Calculated properties

## Al3 Fe1 Rh2 in P4/mmm, (101)-oriented surface, 8.3 Å thick layer
PBEsol results
E_surf: 2.79 J/m^2

## Ni1 Rh1 in I4_1/amd, (100)-oriented surface, 7.2 Å thick layer
r2SCAN results
remark: doubtful: it includes the strain energy of another functional's geometry
E_surf: 2.57 J/m^2

## Ga2 Sr1 Te4 in Cccm, Ag substituting for Sr (Ag_Sr), substitution level 1/4
HSE06 results
calculated width of the largest electronic gap close to E_F: 0.666 eV
calculated E_gap (HOMO-LUMO): 0.000 eV
experimental value: undoped Ga2 Sr1 Te4 (I4/mcm): band gap 0.93 eV (powder, 295 K, diffuse reflectance)

## K2Cd2STe2 in C2/m
SCAN results
remark: doubtful: it includes the strain energy of another functional's geometry
heat of formation: -0.93 eV per atom

## Sc3NiZn2 in P4/mmm
r2SCAN results
cell parameter a: 3.251 angstrom
cell parameter along the c axis: 9.911 angstrom
crystallographic density D_x: 5.142 g/cm³
mean NN distance: 2.809 angstrom
minimum nearest-neighbour distance: 2.757 angstrom

## Ni1 P1 S1 in P2_1/c, (001)-oriented surface, 10.9 Å thick layer
PBEsol results
DOS within ~0.2 eV of E_F: 0.476 states/eV per atom

## InGaAl3Sb5 in R3m, (11-20) surface, 8.8 Å film
SCAN+rVV10 results
calculated min. direct gap: 1.236 eV

## Ga1 Ge5 La2 Pt2 in Amm2
MS0 results
remark: doubtful: it includes the strain energy of another functional's geometry
LaPtGa3–LaPtGe3 mixing energy (I4mm endmembers as reference): -10.80 meV/atom

## Sn2 Ti1 V5 in P-4m2, Ge substituting for Sn (Ge_Sn), substitution level 1/8
r2SCAN results
DOS within ~0.4 eV of E_F: 1.273 states/eV per atom

## Cl1 Cu1 Se2 in P2_1/c, atomically thin sheet, number of layers: 1
rVV10 results
hole effective mass (harmonic mean over directions): 0.899 m_0

## Cd6 S2 Se3 Te1 in Pm
HSE06@PBE results
calculated width of the largest electronic gap close to E_F: 1.080 eV
calculated E_gap (HOMO-LUMO): 1.080 eV

## Nb4C2SiGe in P-6m2
PBEsol results
softest optical mode frequency at q = 0 (negative if unstable): 106.1 cm^-1

## AgIn5 in P4/mmm
rMS-RPBEl results
DOS within ~0.2 eV of E_F: 0.385 states/eV per atom

## In1 La2 Zn1 in P4/mmm, (110)-oriented surface, 10.6 Å thick layer
HSE12 results
remark: doubtful: it includes the strain energy of another functional's geometry
E_surf: 0.85 J/m^2

## AuSnSb2 in I-42d, (110) surface, 9.0 Å film
PBEsol+D3(BJ) results
remark: doubtful: it includes the strain energy of another functional's geometry
E_surf: 0.68 J/m^2

## Ag1 Ge1 Mg2 Te4 in I-42m, neutral vacancy on the Ge sublattice (V_Ge), relative to the pure elements, supercell of 32 atoms
r2SCAN+D3(BJ) results
formation energy E_f: 0.05 eV